First-principles data

NbSn2PtTe8 (P2/m); r2SCAN+D3(BJ); average volume per atom: 29.8 A^3/atom
WHf$_{3}$S$_{4}$Se$_{4}$ (Cm), Cm configuration, 33% heteroatomic pairs; WC (remark: doubtful: it includes the strain energy of another functional's geometry); energy relative to the R3m ordering: -30.14 meV per atom
MgPb3S2Se2 (R-3m); HSE06 (remark: doubtful: it includes the strain energy of another functional's geometry); formation energy per atom: -0.77 eV atom⁻¹
Y2Ru2O7 (Fd-3m); PBEsol+DMFT; largest local d moment surviving at long times in the paramagnet: 1.684 μ_B; maximum equal-time d-shell moment: 2.080 μ_B
ordered Ga$_{0.2}$Al$_{0.8}$As (I$\bar{4}$m2); HSE06; a-axis length: 4.013 Å; c-axis lattice parameter: 28.36 Å; crystal density: 4.016 g/cc; average nearest-neighbor distance: 2.456 Å; shortest bond length from Ga to its first coordination sphere: 2.460 Å; distance from Ga to its farthest first-shell neighbor: 2.460 Å
WMoRuCo (Pmm2); vdW-DF-cx; density of states within about 0.2 eV of the Fermi energy: 1.058 states/eV per atom; average Fermi velocity: 3.522 10⁵ m/s
FeGaO$_{4}$ (I4$_{1}$md), ε$_{biax}$ = -0.8% in the (001) plane; HSE06; magnetic moment: 0.00 μB/atom
Cu$_{3}$SbSe$_{4}$ (Amm2); r2SCAN; density of states within about 0.4 eV of the Fermi energy: 0.519 states/eV per atom; energy relative to the I$\bar{4}$2m ordering: 50.80 meV per atom
C$_{6}$H$_{12}$N$_{2}$S$_{4}$ (P$\bar{1}$); r2SCAN+D3(BJ); a-axis length: 5.691 Å; b-axis length: 6.500 Å; c-axis lattice parameter: 7.527 Å; crystal density: 1.592 g/cc; average nearest-neighbor distance: 1.204 Å; shortest bond length from H to its first coordination sphere: 1.030 Å
Hf$_{3}$Sn (Pm$\bar{3}$m); SCAN; density of states within about 0.2 eV of the Fermi energy: 0.844 states/eV per atom; average Fermi velocity: 3.319 10⁵ m/s
BiP (C2/m), at 0.5 GPa; PBEsol; average volume per atom: 27.1 A^3/atom
CoCl2 (P-3m1); r2SCAN+rVV10; average volume per atom: 20.3 A^3/atom [observed: CoCl2 (R-3m): volume 21.09 Å³/atom (diffraction)]